Calculated properties

ordered CdSe0.25S0.75 (Pmn2_1), P substituting for S / the study of a defect (r2SCAN+rVV10, against HSE06's band edges, with one trapped carrier's self-interaction removed) / defect formation energy E_f (EF at midgap, most favorable chemical potentials) 1.12 eV
Rb2Pt3S4 (Fmmm) / hybrid DFT (HSE06) / atomic volume 25.9 Å^3/atom; vs experiment: volume 25.59 Å³/atom (diffraction)
Ba5Rh14B10(1 1 3) (Fmmm) / DFT (r2SCAN) / surface energy 1.23 J m-2
Mn3FeAl4 (P4/mmm), (104) surface / DFT (r2SCAN) / hydrogen adsorption energy calculated with the r²SCAN functional -0.54 eV / nitrogen adsorption energy calculated with the r²SCAN functional -0.52 eV / r2SCAN-calculated ΔΔE_ads(H − N) -0.02 eV
ZrOsSi (Pnma) / DFT (r2SCAN) / density 10.58 g/cc / decomposition energy (negative if stable) 5 meV atom⁻¹ / E_coh 7.07 eV atom⁻¹ / electronic density of states at the Fermi level N(EF) 0.13 per eV per atom
BaMg2Ga2N4 (P4/m) / hybrid DFT (HSE06) / calculated minimum direct energy gap 2.86 eV / calculated electronic band gap Eg with SOC included 2.84 eV
Ce2Nd2O7 (Cmcm) / DFT (r2SCAN) / EST (hole) 0.45 eV / energy of the self-trapped hole level above the valence band maximum 1.25 eV
ThGe(1 0 0) (Fm-3m) / DFT (r2SCAN) / WF 3.90 eV
SmPtCd(20-21) (P-62m) / DFT (r2SCAN) / surface energy 1.11 J m-2
Cu16GaB15Se32 (I-4) / r2SCANh / density 5.71 g/cc / decomposition energy (negative if stable) 10 meV atom⁻¹
MnFe4Ga(0001) (P3m1), slab: large / DFT (r2SCAN) / carbon adsorption energy calculated with the r²SCAN functional 1.64 eV / oxygen adsorption energy calculated with the r²SCAN functional -0.97 eV / r2SCAN-calculated ΔΔE_ads(C − O) 2.608 eV
Bi3O2Te3 (I4/mmm) / r2SCAN+rVV10 / calculated Eg 0.00 eV
Ag4MnIr3(SO4)8 (P-1) / r2SCANh / atomic volume 12.7 Å^3/atom
Bi7Ta3O18 (P1), Mg in an interstitial position / the study of a defect (r2SCAN, against HSE06's band edges, with one trapped carrier's self-interaction removed) / defect formation energy E_f (EF at midgap, most favorable chemical potentials) 0.98 eV / interstitial formation energy at mid-gap (elemental reference) -2.80 eV
Sc3Cu (Pnma) / r2SCAN+rVV10 / formation energy -0.13 eV atom⁻¹
Ti3AlB4 (Pmmm) / r2SCAN+rVV10 / atomic volume 10.2 Å^3/atom
MnRu4Ga3 (Im-3m), (110) surface / RPBE / DFT-RPBE adsorption energy E_ads of N -0.86 eV
TiNb5C6 (C2/m), neutral C vacancy / DFT-PBEsol / ΔM_tot per vacancy 0.00 Bohr magnetons
Hf20Si16C (C2), no spin / DFT (r2SCAN) / formation energy -0.78 eV atom⁻¹
In11TiW12O48 (Cmmm) / r2SCAN+U / bulk modulus K 216 GPa
NbFeB(11-21) (P-62m) / RPBE / DFT-RPBE adsorption energy E_ads of H -0.946 eV
Ca2Rh3In (R-3m) / DFT (r2SCAN) / shear modulus μ 44 GPa / Young's modulus E 116 GPa
Au31InS16 (R-3m) / B3LYP / formation energy -0.27 eV atom⁻¹
α-Cd3P2 (P42/nmc) / DFT (r2SCAN) / shear modulus μ 24 GPa / Young's modulus E 64 GPa; vs experiment: Young's modulus 81 GPa (polycrystal, ultrasonic wave velocities)